First-principles data

- Mo₂PtReS₈ (P6̄m2): BEEF-vdW mean atomic volume 20.0 Å3/atom
- Sr₂AsI (R3̄m): r²SCAN mean atomic volume 36.2 Å3/atom
- Cu₂AuSbS₄ (I4̄2m), +1% [001] uniaxial strain: HSE mean atomic volume 21.0 Å3/atom
- Ni₂CuAl₃ (Imma): SevenNet-0 (machine-learned potential) mean atomic volume 14.5 Å3/atom
- Ni₄HfMg (F4̄3m): GGA-PBEsol mean atomic volume 12.8 Å3/atom
- ScZrNi2 (Amm2): GGA-PBEsol mean atomic volume 16.0 Å3/atom
- BeCd₂S₂Te (I4̄m2): GGA-PBEsol mean atomic volume 23.4 Å3/atom
- corundum-type In₂O₃: HSE mean atomic volume 12.7 Å3/atom; vs experimental value: volume 12.61 Å³/atom (diffraction)
- Na2Ca2PAs (P4mm): r²SCAN mean atomic volume 29.2 Å3/atom
- BiZr₂Sb (R3m), -0.75% [0001] uniaxial strain: HSE mean atomic volume 25.3 Å3/atom
- ordered Zn₀.₅Cd₀.₅O (I4̄2d), under 12 GPa: MS-PBEl mean atomic volume 12.1 Å3/atom
- Ba4ClF7 (Pm): GGA-PBEsol mean atomic volume 20.2 Å3/atom